DFT results

TaVO₅ (P2/m), external pressure of 2.5 GPa | MACE-MPA-0 (machine-learned potential) | atomic volume 12.8 Å3/atom; vs measured: TaVO5 (Pnma) at ambient pressure: volume 16.19 Å³/atom (diffraction)
AgInBr2 (P-3m1), +4.5% biaxial strain in the (0001) plane | GGA-PBE | atomic volume 31.5 Å3/atom
CoAgAs4 (P21/c) | SevenNet-l3i5 (machine-learned potential) | atomic volume 18.3 Å3/atom
rock-salt TiC (Fm-3m) | CHGNet 0.3.0 (machine-learned potential) | atomic volume 10.2 Å3/atom; vs measured: volume 10.13 Å³/atom (diffraction)
HfWN (P31m), (112̄0) in-plane biaxial strain of +0.8% | SevenNet-0 (machine-learned potential) | atomic volume 13.9 Å3/atom
Li₂TiO₃ (C2/c) | GGA-PBE | atomic volume 8.9 Å3/atom
24R-SiC | PET-MAD-S 1.6 (machine-learned potential) | atomic volume 10.3 Å3/atom; vs measured: volume 10.37 Å³/atom (24-layer polytype, diffraction)
Nb2WMo (Pmm2), at 4 GPa | WC | atomic volume 16.3 Å3/atom
rock-salt ScS | DFT-LDA | atomic volume 16.6 Å3/atom; vs measured: volume 17.23 Å³/atom (diffraction)
Ta₂O₅ (Pmm2), (001) in-plane biaxial strain of +1% | PET-OMat-S (machine-learned potential) | atomic volume 13.0 Å3/atom; vs measured: unstrained Ta2O5 (Pmmm): volume 12.73 Å³/atom (diffraction)
ZrTiO4 (P21/m) | RPBE (remark: doubtful: it relaxed to a cell whose proportions differ from the given one's by over 8%) | atomic volume 12.3 Å3/atom
Sc₂RuBiO₆ (R3), (0001) in-plane biaxial strain of -0.75% | MACE-MPA-0 (machine-learned potential) | atomic volume 12.8 Å3/atom
CSi₅ (C2/m) | PET-OMat-S (machine-learned potential) | atomic volume 16.8 Å3/atom
Na3OI (Pm-3m), +2.4% biaxial strain in the (001) plane | RPBE | atomic volume 23.4 Å3/atom
InAlN₂ (P3m1) | GGA-PBE | atomic volume 13.2 Å3/atom
CdSnMgO₃ (P4mm) | PBE+D3(BJ) | atomic volume 14.1 Å3/atom
Hg₂BiCl (R3m), external pressure of 0.5 GPa | PET-OMat-S (machine-learned potential) | atomic volume 37.8 Å3/atom
HfSiCSn (R3m), external pressure of 3 GPa | GGA-PBE | atomic volume 17.7 Å3/atom
La₆ZnInC₂ (P4/mmm) | SevenNet-0 (machine-learned potential) | atomic volume 28.4 Å3/atom
K2As2SnS6 (P-3), -0.75% uniaxial strain along [11-20] | GGA-PBE | atomic volume 27.0 Å3/atom; vs measured: unstrained K2As2SnS6 (P-3): volume 25.59 Å³/atom (293 K, diffraction)
dhcp Al (P63/mmc) | revPBE | atomic volume 16.8 Å3/atom; vs measured: Al (Fm-3m): volume 16.41 Å³/atom (diffraction)
Y₆InC₂Pb (P4/mmm) | DFT-LDA | atomic volume 22.3 Å3/atom
Sb (Pm-3m), started as Pm-3m | vdW-DF | atomic volume 32.3 Å3/atom; vs measured: volume 31.55 Å³/atom (diffraction)
CoCO₃ (R3̄c) | CHGNet 0.3.0 (machine-learned potential) | atomic volume 9.7 Å3/atom; vs measured: volume 9.39 Å³/atom (diffraction)
YRu₃Si₂ (P6/mmm) | revPBE | atomic volume 16.5 Å3/atom
ZnTe (R3m) | PBE+D3(BJ) | atomic volume 28.2 Å3/atom; vs measured: ZnTe (F-43m): volume 28.22 Å³/atom (diffraction)
baddeleyite-type TiO₂, external pressure of 8 GPa | GGA-PBEsol | atomic volume 9.2 Å3/atom; vs measured: TiO2 (P21/c) at ambient pressure: volume 8.68 Å³/atom (diffraction)
Mo₃Al (Immm) | EAM (force field) | atomic volume 16.1 Å3/atom
SnSi₃O₈ (P3), external pressure of 1.5 GPa | rigid-ion Morse (force field) | atomic volume 18.1 Å3/atom
FeNiBi₂ (Cmmm), uniaxial strain ∥ [100]: +1.2% | MACE-MPA-0 (machine-learned potential) | atomic volume 20.5 Å3/atom
Mn₃Ge (Pm3̄m) | RPBE | atomic volume 12.8 Å3/atom
ZrTi₃NbN₅ (I4mm) | r2SCAN meta-GGA | atomic volume 10.4 Å3/atom